Simulation summary

Within TM, Fe$_5$Pt$_4$ intermetallic (I4/mmm) (FM spin arrangement) (remark: doubtful: it includes the strain energy of another functional's geometry) is found to have an enthalpy of formation of -0.13 eV atom⁻¹.
ReAu$_3$Cu intermetallic (C2/c) ((100) in-plane biaxial strain of -2%) was studied in r2SCAN meta-GGA, where its average DOS within approximately ±0.2 eV of the Fermi level equals 0.450 states/eV per atom, its spin polarisation in the vicinity of the Fermi level equals 24.19 % and its maximum spin magnetic moment on a single atom equals 1.769 Bohr magnetons.
Ba$_5$SnS$_6$ (barium tin sulfide) (C2/m) ((100) in-plane biaxial strain of +3%) was studied in HSE06 hybrid DFT, where its calculated direct band gap equals 2.945 eV, its strain energy per atom equals 12.85 meV per atom and its average in-plane stress (σ$_{xx}$ + σ$_{yy}$)/2 (tensile > 0) equals 2.054 GPa.
Within DFT (PBEsol), MgPb$_4$S$_5$ (magnesium lead sulfide) (R$\bar{3}$m) is found to have a V/N of 24.0 A^3/atom.
Within HISS, Mg2VO3 (C2/m) is found to have a V/N of 9.5 A^3/atom.
Pd5Co2Sn (I4/mmm) was studied in MACE-MPA-0 (machine-learned potential), where its enthalpy of formation equals -0.19 eV atom⁻¹.
ordered Mg$_{0.4}$Zn$_{0.4}$Cd$_{0.2}$Se$_{0.8}$Te$_{0.2}$ (Cm) (Cm-ordered, unlike-pair fraction 50%) was studied in DFT (PBEsol), where its E − E(Cm order, 47% unlike pairs) equals -1.157 meV per atom.
LuF3 (Pm-3m) (+2.4% uniaxial strain along [001]) was studied in DFT (PBEsol), where its static k value equals 6.6. In experiments on unstrained LuF3 (Pnma), the static permittivity is 16.11 (along c, 295 K, polarized infrared reflectance).